Computed values

At the rev-vdW-DF2 level, O3-LiVO2 (remark: in its own antiferromagnetic order) shows a magnetic moment per atom of 0.00 μB per atom. At the revTPSS level, Ag3CuS2 (I4_1/amd, No. 141) shows a ΔEf of 0.01 eV per atom. According to r2SCAN-L, Fe3C-type Pd3Si has a length of lattice vector a of 5.888 Å, a b-axis lattice constant of 7.593 Å and a unit-cell parameter c of 5.310 Å. Measurements on Pd3Si (Pnma) find a = 5.735, b = 7.555, c = 5.26 Å (diffraction, on the paper's own axes). At the B3LYP level, orthorhombic perovskite NdScO3 (geometry: r2SCAN) (remark: 4f levels left out) shows a theoretical energy gap of 6.42 eV. Experiment gives NdScO3 (Pnma) a band gap of 5.52 eV (film, ellipsometry). According to r2SCANh, SrCu2O2 (I4_1/amd, No. 141) has a ΔEf of -1.55 eV per atom. According to r2SCANh, Cs2W3O9(TeO3) (P6_3, No. 173) has an average volume per atom of 16.2 Å3/atom. In experiments on it, the volume is 16.03 Å³/atom (296 K, diffraction). According to rev-vdW-DF2, zinc-blende GaAs (F-43m) (remark: without LO-TO splitting) has a highest-frequency Γ mode without LO–TO splitting of 255 1/cm. Measurements on GaAs (F-43m) find a highest zone-centre phonon of 269.1 cm⁻¹ (polycrystal, 295 K, micro-Raman). According to BEEF-vdW, A15 Mo3Si (Pm-3n, No. 223) has an aggregate shear modulus of 130 GPa, an effective isotropic Young modulus Y of 333 GPa, a Poisson's ratio (polycrystalline average) of 0.275, an elastic constant C11 of 466 GPa, an elastic constant C12 of 137 GPa and an elastic constant C13 of 137 GPa. Experimentally, Mo3Si (Pm-3n) has a Young's modulus of 294.2 GPa (293 K) and a C11 of 505 GPa (single crystal, nanoindentation).